How well do first-principles methods describe KFe3(HAsO4)2(AsO4)2 (C2/c)?

Volume: calculated: r2SCAN+U 13.11 Å³/atom | lab: 12.94 Å³/atom (diffraction)